Simulation summary

Ni2In-type CaH2 (P6_3/mmc, No. 194) | PET-OMat-S (machine-learned potential) | volume 11.2 Å³ per atom [experiment: CaH2 (Pnma): volume = 12.25 Å³/atom (150 K, diffraction)]